Computed values

Task: estimate the HSE06@PBE result for Al3 As2 P1 (I-4m2).
Answer: calculated band gap 2.11 eV

Q: What does GGA-PBE give for Ag4 Br1 Cl3 (P4/mmm) (remark: doubtful: the gap is so narrow that the bands may be crossed or inverted)?
A: The calculated band gap is 0.11 eV.

Q: What does HSE06@PBE give for Li2TaNbO6 (lithium tantalum niobium oxide) (R3) (under biaxial strain of -1.5% in the (0001) plane)?
A: The calculated band gap is 5.96 eV.

Task: estimate the GFN1-xTB (tight binding) result for γ-Si3N4 (at 3 GPa).
Answer: calculated band gap 4.60 eV
As measured, Si3N4 (c (cubic), Fd-3m) at ambient pressure has a band gap of 4.8 eV.

Task: estimate the r2SCANh result for Hg2 S3 Se1 Zn2 (P3m1).
Answer: calculated band gap 0.70 eV

Task: estimate the LDA result for RuNiSi2 (ruthenium nickel silicide) (P2_1) (under biaxial strain of +0.8% in the (100) plane).
Answer: calculated band gap 0.00 eV

Task: estimate the GW (G0W0 from PBEsol) result for GaAlN2 (P3m1).
Answer: calculated band gap 4.08 eV

Task: estimate the r2SCANh result for Pb2ZrTiO6 (lead zirconium titanium oxide) (P4mm) (P4mm atomic arrangement with 67% mixed pairs).
Answer: calculated band gap 3.51 eV

Task: estimate the r²SCAN result for Y2TaNbO8 (yttrium tantalum niobium oxide) (C2).
Answer: calculated band gap 4.06 eV

Q: What does WC give for C1 Hf3 N3 Zr1 (R3m) (+1% [0001] uniaxial strain)?
A: The calculated band gap is 0.00 eV.

Q: What does HSE06@PBE give for SrMgSe2 (R-3m)?
A: The calculated band gap is 3.20 eV.

Task: estimate the LDA result for Pt2HgTe3 (platinum mercury telluride) (P-3m1) (under biaxial strain of -2% in the (0001) plane).
Answer: calculated band gap 0.00 eV

Task: estimate the PBE0@PBE result for S1 Se3 Zn4 (Cm).
Answer: calculated band gap 3.26 eV

Q: What does GW (G0W0 from PBE) give for Mg2ZnO3 (P-3m1)?
A: The calculated band gap is 4.85 eV.

Task: estimate the GGA-PBEsol result for Y2Ga2AlN5 (R-3m) (on the lattice of Sc2Ga2AlN5).
Answer: calculated band gap 0.61 eV

Task: estimate the HSE06@PBE result for Mg2 S3 Se1 Zn2 (P3m1) (under biaxial strain of +2.4% in the (10-10) plane).
Answer: calculated band gap 2.70 eV

Q: What does HSE give for a sheet of CdI2?
A: The calculated band gap is 3.49 eV.

Q: What does GGA-PBE give for CoAgAl intermetallic (P3m1) (under biaxial strain of +2.4% in the (0001) plane)?
A: The calculated band gap is 0.00 eV.

Q: What does GGA-PBEsol give for Fe3CoB4 (iron cobalt boride) (Pm) (-1% [001] uniaxial strain)?
A: The calculated band gap is 0.00 eV.

Q: What does GGA-PBEsol give for In3AlP4 (indium aluminum phosphide) (P-4m2)?
A: The calculated band gap is 1.07 eV.
In the lab, In3AlP4 (alloy, P63mc) shows a band gap of 2.05 eV (nanostructure, 300 K, cathodoluminescence).

Q: What does PBE0@PBE give for HfSn3O8 (hafnium tin oxide) (P2/m)?
A: The calculated band gap is 4.11 eV.

Q: What does r²SCAN give for WMoO6 (tungsten molybdenum oxide) (Cmm2) (-1.5% [001] uniaxial strain)?
A: The calculated band gap is 1.65 eV.

Task: estimate the GGA-PBE result for Al2 Ge2 In1 O8 Sc1 (Pm) (at 3 GPa).
Answer: calculated band gap 2.05 eV

Task: estimate the HSE06@PBE result for Al2 As1 P1 (P3m1) (under biaxial strain of +2.4% in the (0001) plane).
Answer: calculated band gap 2.22 eV

Task: estimate the r²SCAN result for Ru2Co2NiSi10 (ruthenium cobalt nickel silicide) (R3m) (under biaxial strain of +1% in the (0001) plane).
Answer: calculated band gap 0.00 eV

Task: estimate the r²SCAN result for CdCu3S4 (cadmium copper sulfide) (P4mm).
Answer: calculated band gap 0.00 eV

Task: estimate the HSE result for C1 Hg1 K4 S1 (R3m) (under biaxial strain of +1% in the (0001) plane).
Answer: calculated band gap 0.83 eV

Q: What does HSE06@PBE give for a two-dimensional structure of As4 S3 Se3 (ε_biax = +1% in plane)?
A: The calculated band gap is 1.42 eV.

Task: estimate the r²SCAN result for CdIn2S4 (cadmium indium sulfide) (Fmm2).
Answer: calculated band gap 1.82 eV
In experiments on CdIn2S4 (Fd-3m), the band gap is 2.2 eV (single crystal, 0 K, electrical measurements).

Q: What does B3LYP give for AgLaNb2O7 (silver lanthanum niobium oxide) (I-4m2) (at 5 GPa)?
A: The calculated band gap is 2.33 eV.

Task: estimate the LDA result for Al1 B1 Ga1 Sb3 (Cm).
Answer: calculated band gap 0.00 eV

Q: What does GW (G0W0 from PBE) give for Hf1 O4 Si1 (I-4m2)?
A: The calculated band gap is 6.20 eV.
As measured, Hf1 O4 Si1 (amorphous) has a band gap of 6.0 eV.